DFT results

[HSE06] CaC2N2Se2 (C2/c), +3.6% uniaxial strain along [010]: volume = 19.4 Å³ per atom
[r²SCAN] monoclinic Cd2Si2PSbAs2 (C2), +1% [010] uniaxial strain: volume = 24.8 Å³ per atom
[PBEsol] hexagonal Zn2Zr (P63/mmc): volume = 16.5 Å³ per atom [experimental value: Zn2Zr (Fd-3m): volume 16.86 Å³/atom (diffraction)]
[rVV10] hexagonal AuAgNb (P63/mmc): volume = 18.0 Å³ per atom
[PET-OMAD-S (machine-learned potential)] Ba3SrN4Cl2 (P1): volume = 21.9 Å³ per atom
[BEEF-vdW] monoclinic Ga2PtS4 (C2/m): volume = 22.2 Å³ per atom
[PBEsol] YSc2In2N5 (Cm), +1.5% biaxial strain in the (001) plane: volume = 12.6 Å³ per atom
[PET-OMAD-S+D3(BJ) (machine-learned potential)] orthorhombic SO2 (Aea2): volume = 16.9 Å³ per atom [experimental value: volume 18.45 Å³/atom (143 K, diffraction)]
[PET-OMAD-S (machine-learned potential)] Sc6Sn2SiTe3 (C2/m), at 1.5 GPa: volume = 23.3 Å³ per atom
[r2SCAN+D3(BJ)-ATM] orthorhombic CdMg2CaO4 (Cmmm), (001) biaxial strain, ε = -3%: volume = 11.1 Å³ per atom
[HSE06] monoclinic Cu2MgSiSeTe3 (Cm): volume = 26.5 Å³ per atom
[PET-MAD-S 1.6+D3(BJ) (machine-learned potential)] triclinic TlClBr2 (P1): volume = 31.1 Å³ per atom
[PBEsol+D3(BJ)] rhombohedral TlAgSe2 (R-3m): volume = 21.6 Å³ per atom [experimental value: TlAgSe2 (P-31m): volume 28.01 Å³/atom (diffraction)]
[HSE06] tetragonal AlZn2Ag (I-4m2): volume = 16.0 Å³ per atom
[HSE06+D3(BJ)] HfV2S2Se3Te (Cm): volume = 20.1 Å³ per atom
[r2SCAN+D4] cubic Rb3TeF (Pm-3m): volume = 33.4 Å³ per atom
[HISS] zinc-blende InSb: volume = 34.4 Å³ per atom [experimental value: volume 33.85 Å³/atom (diffraction)]
[r²SCAN] Mo2Si (I4/mcm): volume = 14.4 Å³ per atom
[AM05] NiCo2Al3 (P4/mmm): volume = 11.5 Å³ per atom
[rigid-ion Morse (force field)] hexagonal MgBa3O4 (P63/mmc): volume = 19.0 Å³ per atom
[GFN1-xTB (tight binding)] B4NP2As (Cm): volume = 10.6 Å³ per atom
[PBEsol+D3(BJ)] tetragonal MgCs2I4 (I4/mmm): volume = 42.0 Å³ per atom
[PBEsol] Cd4SeTe3 (P4/mmm): volume = 25.9 Å³ per atom
[HSE06+D3(BJ)] rhombohedral VSe2 (R3m): volume = 18.7 Å³ per atom
[MACE-MPA-0 (machine-learned potential)] MnCo5As (P4/mmm): volume = 12.0 Å³ per atom
[rev-vdW-DF2] N (Immm), at 6 GPa: volume = 13.4 Å³ per atom
[PBEsol] rhombohedral BiKSSe (R3m): volume = 28.1 Å³ per atom
[r2SCAN+SOC] rhombohedral SnCuAsTe (R3m): volume = 27.2 Å³ per atom
[PBEsol] monoclinic ZrHf2Sc3P6 (C2/m): volume = 17.8 Å³ per atom
[r2SCAN+D3(BJ)] monoclinic AuCuTlRbI4 (C2), +1% [100] uniaxial strain: volume = 37.9 Å³ per atom
[SevenNet-0 (machine-learned potential)] tetragonal Al3Ni4Ru2Ge3 (I4/mmm): volume = 12.9 Å³ per atom
[OFR2] ZnInAlS4 (I-4): volume = 22.1 Å³ per atom